First-principles data

compound  symmetry  case  functional  remark  result  experiment
BN  -  (110) film, about 8 Å thick  revPBE  -  conduction band minimum below the vacuum level 3.97 eV  -
NbO2  I41/a  (110) surface, 10.3 Å film  PBE  -  E_vac − E_F 3.82 eV  -
Mo1 S4 W1  R3m  -  HSE06  -  computed max. energy gap near E_F 1.341 eV; computed E_LUMO − E_HOMO 1.341 eV  Mo0.5W0.5S2 (R3m): band gap = 2.2 eV (nanostructure, 1 layer, 295 K, scanning tunnelling spectroscopy)
Rb4Al3GaO8  P-4m2  -  PBEsol  -  V/N 16.7 Å³/atom  -
CdPtF6  R-3  neutral Cd vacancy, 32-atom cell, from the pure elements  SevenNet-l3i5 (machine-learned potential)  -  defect formation enthalpy ΔH_f 5.77 eV  -
Cd2 S1 Se1(11-20)  R3m  film 6.3 angstroms in thickness  PBEsol  -  surface formation energy 0.40 J/m^2  -
Ag1 Cu1 Na2 O4  Pm  neutral Cu on the Ag site (CuAg), 32-atom supercell, +0.5% in-plane biaxial strain, (100)-oriented in the ordered crystal's frame  PBE  -  average outward relaxation of the first-neighbor shell around the defect -0.145 Å; maximum host-atom displacement Δr_max 0.165 Å  -
Al5 As3 Ga1 N1 P2  Cm  neutral As vacancy (VAs) (site 1 of 3), relative to the pure elements, supercell of 36 atoms  PBEsol  doubtful: it includes the strain energy of another functional's geometry  defect formation enthalpy ΔH_f 2.55 eV  -
Cd3 Se1 Te3 Zn1  R3m  -  Stillinger-Weber (force field)  -  G_H 22.15 GPa; E_Hill 57.56 GPa; highest Gamma-point phonon wavenumber of the calculated cell 278.2 cm^-1; mixing energy relative to Cd3ZnTe4 and Cd3ZnSe4 in the P-43m structure 10.15 meV per atom; ν_H 0.299; polycrystalline P-wave velocity 3.649 km s⁻¹  -
Ge2 S1 Se1  R3m  neutral Ge on the Se site (GeSe), relative to the pure elements, supercell of 28 atoms  PBE  doubtful: it includes the strain energy of another functional's geometry  defect formation enthalpy ΔH_f 1.65 eV  -
Si2CGe  P3m1  -  PBEsol  -  V/N 15.1 Å³/atom  -
Ni1 Pt1 S2  R3m  two-dimensional (2D) nanosheet, 1-layer slab  rev-vdW-DF2  -  mean nearest-neighbor separation 2.246 Å; thickness excluding van der Waals radii 3.554 Å; lattice parameter a 3.501 Å  -